DFT results

- WSSe (P-3m1), ultrathin sheet, thickness of 2 layers: PBE+D3(BJ) calculated band gap E_g 1.07 eV; vs experimental value: WSSe (P3m1): optical gap = 1.9 eV (film, 1 layer, 0 K, photoluminescence)
- VInLi2Na2O6 (Cm): PBE+U calculated band gap E_g 2.57 eV